First-principles data

1. hexagonal dinickel silicide [P6_3/mmc], same cell size and shape as Pt2Si: WC magnetic moment per atom 0.00 μB/atom
2. orthorhombic CdSnSeTe [Amm2]: MACE-MPA-0 (machine-learned potential) (remark: doubtful: it includes the strain energy of another functional's geometry) formation enthalpy -0.27 eV per atom
3. C8H6N2O2S4 [P-1], at 2 GPa: HSE06+D3 computed direct band gap 1.769 eV
4. GeTa4C4Sn [I-4]: revTPSS DOS near EF (about ±0.2 eV) 0.547 states/eV per atom
5. cubic indium germanate [Fd-3m], +0.75% isotropic strain within the (111) plane: GGA-PBEsol mean atomic volume 10.7 Å³ per atom; vs measured: unstrained In2Ge2O7 (C2/m): volume 12.54 Å³/atom (diffraction)
6. triclinic Ir8Te5S7 [P1], -1.2% isotropic strain within the (001) plane: HSE06 computed direct band gap 0.593 eV, median ħω of optical transitions 3.268 eV
7. trigonal lanthanum titanium iron germanide (LaTiFe2Ge2) [P-3m1]: GGA-PBEsol formation enthalpy -0.65 eV per atom
8. Ni3Pt [P63/mmc], on the lattice of Ni3Fe: optPBE-vdW magnetic moment per atom 0.54 μB/atom; vs measured: unstrained Ni0.75Pt0.25 (alloy): saturation moment per atom 0.44 μB